Simulation summary

Q: What does WC give for intermetallic W3Re (space group P2/m) (+1% biaxial strain in the (001) plane)?
A: The near-Fermi-level density of states (DOS, window half-width ≈ 0.2 eV) is 0.724 states/eV per atom and the average Fermi velocity is 6.052 10⁵ m/s.

As measured, unstrained LaTiO3 (orthorhombic perovskite, Pbnm, Pnma) has a band gap of 0.2 eV.
Task: estimate the DFT (PBEsol) result for lanthanum titanium oxide (LaTiO3) (space group Pm-3m) (on the lattice of LaCoO3).
Answer: theoretical energy band gap 0.00 eV

Task: estimate the DFT (PBE) result for chromium manganese silicide (CrMnSi2) (space group P21) (+2% uniaxial strain along [010]).
Answer: length of lattice vector a 4.556 Å, length of lattice vector b 4.635 Å, length of lattice vector c 4.564 Å, ρ_calc 5.621 g/cm^3, nearest-neighbor distance averaged over all atoms 2.315 Å and minimum distance from Mn to its nearest neighbors 2.292 Å

Task: estimate the DFT (PBEsol) result for Ga2AlAs2Sb (space group Imm2) (-1.5% uniaxial strain along [100]).
Answer: lowest q = 0 optical phonon frequency ν_opt (minus sign if imaginary) 58.03 1/cm

Q: What does AM05 give for Ga3AsSb2 (space group I-4m2)?
A: The ΔHf is -0.18 eV atom⁻¹.

Q: What does DFT (PBEsol) give for CrNbN2 (space group P-6m2) (spins ferromagnetic) (remark: doubtful)?
A: The spin polarisation near the Fermi level is 34.50 %.

When unstrained CdF2 (Fm-3m) is measured, the electron mass is 0.4 m_e.
Task: estimate the DFT (PBEsol) result for fluorite CdF2 (space group Fm-3m) (-4.5% uniaxial strain along [110], other dimensions held).
Answer: CBM effective mass 0.37 m_e

Q: What does DFT-LDA give for intermetallic Ag3Cu3Sn2 (space group Pmm2) (-1% biaxial strain in the (001) plane) (remark: doubtful)?
A: The E_strained − E_unstrained is 1.414 meV per atom.

Task: estimate the RPBE result for GeSiCSn (space group Pmm2) (at 20 GPa).
Answer: V/N 16.1 Å^3/atom

Experiment gives CdCl2 (R-3m) a volume of 24.94 Å³/atom (diffraction).
Task: estimate the rVV10 result for cadmium chloride (CdCl2) (space group R-3m).
Answer: V/N 25.3 Å^3/atom

Q: What does DFT (PBEsol) give for barium strontium tungsten oxide (BaSrW2O6) (space group P4/mmm) (on the lattice of BaSrV2O6)?
A: The density of states at the Fermi level is 0.274 states/eV per atom.

Task: estimate the DFT (PBE) result for potassium sodium silver selenide (K2Na3Ag3Se4) (space group Cm) (+1% biaxial strain in the (001) plane).
Answer: length of lattice vector a 17.81 Å, length of lattice vector b 4.685 Å, length of lattice vector c 9.756 Å, ρ_calc 3.710 g/cm^3, nearest-neighbor distance averaged over all atoms 2.783 Å and minimum distance from Se to its nearest neighbors 2.482 Å

In the lab, V2O3 (monoclinic) shows an ordered moment of 1.2 μB (for V, low-temperature phase).
Q: What does DFT (PBE) give for V2O3 (space group Pnma)?
A: The near-Fermi-level density of states (DOS, window half-width ≈ 0.4 eV) is 0.654 states/eV per atom, the spin polarisation near the Fermi level is 65.27 % and the maximum spin magnetic moment on a single atom is 1.669 Bohr magnetons.

Measurements on BaO (phase not stated) find an electron mass of 0.86 m_e (500 to 700 K, polaron, Hall mobility).
Q: What does DFT (PBE) give for rock-salt BaO (space group Fm-3m)?
A: The CBM effective mass is 0.49 m_e.

Task: estimate the r2SCAN meta-GGA result for zirconium titanium silicide (ZrTiSi2) (space group Pmn21).
Answer: length of lattice vector a 3.715 Å, length of lattice vector b 6.755 Å, length of lattice vector c 5.172 Å, ρ_calc 4.996 g/cm^3, nearest-neighbor distance averaged over all atoms 2.534 Å and minimum distance from Ti to its nearest neighbors 2.582 Å

Task: estimate the DFT (PBEsol) result for SiGe (space group P-6m2).
Answer: V/N 21.3 Å^3/atom